First-principles data

elementary step Ni(CH₂CHCH₂)* + H* ⟶ Ni* + CH₃CHCH₂* on Al/Ni-terminated NiAl(110) | RPBE//rev-vdW-DF2 (remark: this method puts whole depositions too far uphill) | energy change of the surface reaction, each species adsorbed on its own: 0.71 eV
cleavage of the In–As bond by HCl in water for the In(OH)₂(H₂O)-AsH₂ cluster model of InAs, 3 additional explicit water molecules, 1 M preassociated etchant, incoming ligand binds to the metal first | ωB97M-V/SMD//B3LYP-D4 (remark: this method missed its lab check; includes the metal's uptake of water; the metal may hold too few waters) | relative electronic energy of the product complex (separated reactants set to zero): -67.3 kJ mol⁻¹
model native oxide of Mo: a-MoO₃, 4.1 OH nm⁻², H2O adsorbed on a full inhibitor layer of aniline (bound by aniline + OH* → C6H6N* + H2O; 2.7 per nm²), surface cell area 1.46 nm², p = 10 Pa | transition-state theory on HSE06-D3(BJ)//r2SCAN+rVV10 (remark: r2SCAN+rVV10 missed its lab check on layers' densities and losses; one patch of a glass that a learned potential made) | common logarithm of the fraction of sites occupied by the intact molecule at equilibrium at 250 °C, disregarding reactions: -12.3
Co(tmeda)Cl adsorbed on Al/Co-terminated CoAl(110), tmeda: tetramethylethylenediamine | rev-vdW-DF2 (remark: this method missed its lab check; some starts fell apart, so it may be short-lived) | E_f [Co(s)/CH₄(g)/NH₃(g)/HCl(g)/H₂(g) references]: 3.68 eV
methylated amorphous SiO2 (a model of SiOCH), with 2.8 Si-CH3 and 1.4 OH per nm², reaction O-H* + HfCpCl3 → O-Hf(C5H5)Cl2* + HCl (HfCpCl3 = trichloro(cyclopentadienyl)hafnium), 1.45 nm² cell, gas at 10 Pa | transition-state theory on r2SCAN+rVV10 (remark: not checked against measurements; one patch of a glass that a learned potential made; the slab may have a lower form) | Arrhenius activation energy of the gaseous product's desorption step, 250 °C: 0.25 eV | log10 of the frequency factor for desorption of the gaseous product in s⁻¹ at 250 °C: 14.8 | log10 k_des (k_des in s⁻¹) for the gaseous product at 250 °C: 12.4
β-Si3N4 (P63/m), Pt on Si's site, net spin 0 μB at charge 0 and 1 μB at charge -1 | HSE06 (remark: such values missed their lab check) | Franck–Condon shift dFC in charge state 0, from the geometry of charge state -1: 0.79 eV | Huang–Rhys factor S for relaxation in charge state 0 from the geometry of charge state -1: 26 | effective phonon energy ħΩ in charge state 0, along the 0/-1 configuration coordinate: 24 meV | Franck–Condon shift dFC in charge state -1, from the geometry of charge state 0: 0.79 eV | Huang–Rhys factor S for relaxation in charge state -1 from the geometry of charge state 0: 24 | effective phonon energy ħΩ in charge state -1, along the 0/-1 configuration coordinate: 26 meV
gaseous IrBr4⁻, triplet, anion of: iridium tetrabromide | ωB97X-D3(BJ) | Ir–Br distance (center to ligand): 2.405 Å | minimum bond angle θ(Br–Ir–Br): 90 ° | largest Br–Ir–Br bond angle: 169 °
amorphous In-Ga-Zn oxide (In:Ga:Zn = 1:4:1), O atom (bonded to 4 Ga at 1.97 to 2.12 Å), defect-free, quenched sample 2 | r2SCAN (remark: such values missed their lab check; a learned potential made the glass) | NQCC C_Q for ¹⁷O: 4.12 MHz | asymmetry parameter of the nuclear quadrupole interaction: 0.34
process e⁻ + Zn(SiH₃)₂ → Zn(SiH₃) + SiH₃⁻ (dissociative attachment, gas phase) | ωB97M-V//ωB97X-D3(BJ) (remark: not checked against measurements) | 0 K thermochemical limit for the reaction: 1.44 eV
amorphous oxide of In and Ga in the atomic ratio 1:2, In atom (bonded to 5 O; 3.47 Å from the defect) at interstitial H (charge -1; as H on metal; nearest metals Ga at 1.5 Å, In at 3.0 Å, In at 3.0 Å, Ga at 3.1 Å and Ga at 3.2 Å) | r2SCAN (remark: not checked against measurements; a learned potential made the glass; usually not the lowest form at this charge; without the cell's charged background, about 0.2 eV higher per unit of positive charge; with the core hole its sign may differ) | initial-state contribution to the In 1s binding energy shift from the average over In atoms in the defect-free film: -0.28 eV | initial-state In 1s core-level binding energy shift relative to the same atom in the defect-free structure: 0.13 eV
Si-O bond breaking by OH⁻ in the water-solvated Si(OSiH₃)₂(CH₃)-OSiH₃ cluster model of a low-permittivity organosilicate, plus 3 explicit H2O, etchant conc. 1 M, proceeding associatively | r2SCAN-D4/SMD//B3LYP-D4 (remark: this method missed its lab check) | ΔG‡(25 °C, largest rise from reactants or any earlier minimum): 55.1 kJ mol⁻¹ | decadic logarithm of the Eyring–Polanyi rate per bond in s⁻¹ at 25 °C with etchant at 1 mol dm⁻³: 3.1
the aqueous conversion of [TiCl(OH)3(H2O)2] (distorted octahedral, singlet) to [TiCl(OH)3] (tetrahedral, singlet), balanced by liquid water | r2SCAN-D4/SMD//B3LYP-D4 with no outer waters (remark: not checked against measurements) | standard Gibbs free energy change at 25 °C: 2.7 kJ mol⁻¹
GaN(0001), with OH on three in four of the top Ga atoms and H2O on the rest, C atom (in C3H9Si; bonded to 3 H and Si; one of 3 alike) of the adsorbed product of the step O-H* + SiMe3(NMe2) → O-SiMe3* + HNMe2, coverage 0.95 per nm² | HSE06 ΔSCF on r2SCAN+rVV10 geometries (remark: not checked against measurements; the slab has an unscreened polarization field; the surface is metastable, as it has a lower form; the product may have lower forms) | C 1s binding energy shift vs. C bound to 3 H and Si in gas-phase DMATMS: -0.91 eV
Si–O bond cleavage in Si(OSiH₃)(OH)₂-OSiH₃ (a cluster model of SiO₂) by H₂PO₄⁻ in aqueous solution, plus 3 explicit H2O, etchant conc. 1 M, proceeding associatively | ωB97M-V/C-PCM//B3LYP-D4 (remark: this method missed its lab check) | relative Gibbs energy of the pre-reactive complex (25 °C, separated reactants as zero): 8.5 kJ mol⁻¹ | G(TS1) − G(separated reactants) for Si–O formation at 25 °C: 35.6 kJ mol⁻¹ | Gibbs free energy change for forming the intermediate adduct from the separated reactants at 25 °C: 26.0 kJ mol⁻¹ | ΔG(separated reactants → TS2) for Si–O bond cleavage with transfer of hydrogen at 25 °C: 50.4 kJ mol⁻¹ | product-complex free energy at 25 °C, referenced to the free reactants: 8.6 kJ mol⁻¹
diamond-cubic Ge (Fd-3m), B on Ge's site next to Si on Ge's site, at the measured lattice, charge -1, atom: Ge with 1 Si at 2.44 Å and 3 Ge at 2.45 to 2.47 Å, 2.4 Å from the defect | PBEsol ΔSCF on r2SCAN geometries (remark: such values missed their lab check; one k-point can split like atoms by about 0.3 eV) | Ge 2p core-level binding energy shift from the defect-free crystal: -0.22 eV
C49 hafnium disilicide, with b the longest axis and c the shortest | r2SCAN | lattice parameter a: 3.656 Å | unit-cell edge length b: 14.590 Å | c-axis lattice parameter: 3.641 Å [experiment: a = 3.677, b = 14.55, c = 3.649 Å (X-ray diffraction, on the paper's own axes)]